Computed values

At the DFT-r2SCAN level, Si11GeN16 (space group P1) shows an electron effective mass of 0.61 electron masses. According to HSE06@PBE, SiGe2N4 (space group P21/m) (biaxial ε∥ = +1.5%, (001) plane) has a calculated band gap of 4.19 eV. At the rSCAN level, cubic Laves phase ZrCo2 (AFM stacking of FM (001) layers) (remark: doubtful: it includes the strain energy of another functional's geometry) shows an energy relative to the ferromagnetic start of 91.90 meV per Co atom. At the DFT-r2SCAN level, Ga2AlAs3 (space group Imm2) (biaxial ε∥ = -1.5%, (001) plane) shows a lattice constant a of 3.954 Å, a lattice constant b of 11.85 Å, a lattice constant c of 5.741 Å, a density of 4.830 g/cm³, a mean distance to the nearest neighbour of 2.441 Å and a shortest distance from Al to its first shell of neighbours of 2.441 Å. According to DFT-r2SCAN, GST-225 (space group Cm) has a lattice constant a of 13.60 Å, a lattice constant b of 6.083 Å, a lattice constant c of 9.576 Å, a density of 5.957 g/cm³, a mean distance to the nearest neighbour of 2.818 Å and a β of the conventional cell of 133.7 °. In experiments on Ge2Sb2Te5 (phase not stated), the density is 6.15 g/cm³ (approximate). At the PBEsol0 level, Mg2ScVO6 (space group Cc) shows a calculated band gap of 4.31 eV. According to TPSS, Y2NBr3 (space group Ibam) (at 3 GPa) has a calculated band gap of 3.09 eV. At the DFT-PBEsol level, Pb2FeNbO6 (space group P4/mmm) (+3% shear, axes [001] and [100]) shows a mean distance to the nearest neighbour of 2.101 Å, a shortest distance from Fe to its first shell of neighbours of 1.977 Å and a longest distance from Fe to its first shell of neighbours of 1.981 Å. According to SevenNet-l3i5 (machine-learned potential), Mg2PtZn (space group P4/mmm) (remark: doubtful: it relaxed to a cell whose proportions differ from the given one's by over 8%) has a volume of 16.9 Å³ per atom. According to DFT-PBE, Fe3CoNi2P3 (space group Amm2) has a volume of 11.0 Å³ per atom. According to PET-OMAD-S (machine-learned potential), magnesium silicon arsenide (space group Pna21) has a bulk modulus of 59 GPa. According to PW91, InGaO2 (space group R3m) has a volume of 17.3 Å³ per atom. At the RPBE level, Cu2GaAlO4 (space group P-3m1) shows a formation energy of -1.54 eV per atom. At the DFT-PBEsol level, ScTiInC (space group P-6m2) (+3.6% shear, axes [0001] and [11-20]) shows a density of states within about 0.2 eV of the Fermi level of 0.619 states/eV per atom, an energy relative to the unstrained cell of 3.797 meV/atom and a shear stress of 1.999 GPa. According to DFT-PBEsol, BaSrZr2O6 (space group Amm2) has a lattice constant a of 8.302 Å, a lattice constant b of 5.873 Å, a lattice constant c of 5.894 Å, a density of 5.817 g/cm³, a mean distance to the nearest neighbour of 2.200 Å and a shortest distance from Zr to its first shell of neighbours of 2.053 Å. At the WC level, ErS (space group Fm-3m) (+2.4% uniaxial strain along [001], other dimensions held) (remark: not the ground state) shows a density of states within about 0.2 eV of the Fermi level of 7.585 states/eV per atom, a mean Fermi velocity of 0.303 10⁵ m/s, a spin polarisation near the Fermi level of -97.53 % and a largest spin moment on one atom of 2.284 μB. At the DFT-r2SCAN level, CuPt-ordered InGaSb2 shows a lowest optical phonon at the zone centre (negative if imaginary) of 33.00 cm⁻¹. At the DFT-PBEsol level, beta-molybdenum disilicide (space group P6222) shows a bulk modulus of 222 GPa. As measured, MoSi2 (tetragonal, I4/mmm) has a bulk modulus of 193.5 GPa (sample density 6.041 g/cm3, about 97% dense). According to DFT-PBE, CuPt-ordered GaAlAs2 (biaxial ε∥ = +2%, (0001) plane) has a lattice constant a of 4.141 Å, a lattice constant c of 19.71 Å, a density of 4.196 g/cm³, a mean distance to the nearest neighbour of 2.490 Å, a shortest distance from As to its first shell of neighbours of 2.484 Å and a longest distance from As to its first shell of neighbours of 2.524 Å. At the DFT (LDA) level, rocksalt gallium(III) phosphide (remark: doubtful: it includes the strain energy of another functional's geometry) shows a formation energy of -0.04 eV per atom. As measured, GaP (F-43m) has a formation enthalpy of -103.2 kJ/mol (298 K, tin solution calorimetry). According to DFT-PBE, SnGeSi2O8 (space group C2) (biaxial ε∥ = +1.2%, (100) plane) has a calculated smallest direct gap of 3.312 eV. At the DFT-PBEsol level, Li2CoMn3O8 (space group R3m) (biaxial ε∥ = -0.5%, (0001) plane) shows a largest spin moment on one atom of 2.362 μB, an energy relative to the unstrained cell of 0.528 meV/atom and a mean in-plane stress, positive in tension of -1.654 GPa. According to DFT-PBE, IrSi (space group Pm-3m) has a density of 13.47 g/cm³, a mean distance to the nearest neighbour of 2.603 Å, a lattice constant a of 3.006 Å and a mean distance from the Ir site to its 8 nearest neighbours of 2.603 Å. In the lab, IrSi (Pnma) shows a density of 13.1 g/cm³. At the MACE-MPA-0 (machine-learned potential) level, Rb2Ca2AsSb (space group P4mm) (+1.5% (001) biaxial strain, out-of-plane dimension fixed) shows an energy relative to the unstrained cell of 2.539 meV/atom and a mean in-plane stress, positive in tension of 0.696 GPa. According to DFT-PBEsol, PbSnTe2 (space group Pmma) (-1% biaxial strain in the (001) plane) has a volume of 32.4 Å³ per atom. According to DFT-PBE, Mn2CoNi5 (space group Pmmm) has a magnetic moment of 1.20 μB per atom. At the DFT (LDA) level, CaSnTi2O6 (space group P4/mmm) shows an electron effective mass of 0.60 electron masses. At the PBE0@PBE level, AgSbBr4 (space group P2/m) (at 1 GPa) shows a calculated band gap of 2.74 eV. At the DFT-PBEsol level, sodium thioantimonate (space group I-43m) (-2% uniaxial deformation along [111]) shows a lowest optical phonon at the zone centre (negative if imaginary) of 56.98 cm⁻¹, a mean electronic relative permittivity of 5.090 and a long-wavelength refractive index (mean over directions) of 2.256. According to DFT-PBE, fcc Ir (space group Fm-3m) (at 10 GPa) has a density of states within about 0.2 eV of the Fermi level of 0.928 states/eV per atom and a mean Fermi velocity of 7.834 10⁵ m/s. At the PBE+D3(BJ) level, TaSbSe5 (space group Pm) (at 2 GPa) shows a longest distance from Sb to its first shell of neighbours of 2.668 Å and a change in volume of -17.58 %. At the DFT-PBEsol level, WZrSe3Te (space group P3m1) (fixed WMoSe3Te cell) shows a density of states within about 0.2 eV of the Fermi level of 0.386 states/eV per atom.